Simulation summary

proustite (Ag3AsS3) by DFT (r2SCAN) => atomic volume 21.7 Å³/atom; vs measured: volume = 21.03 Å³/atom (300 K, diffraction)
BiYAg2S4 (space group R-3m) by DFT-PBE => atomic volume 22.1 Å³/atom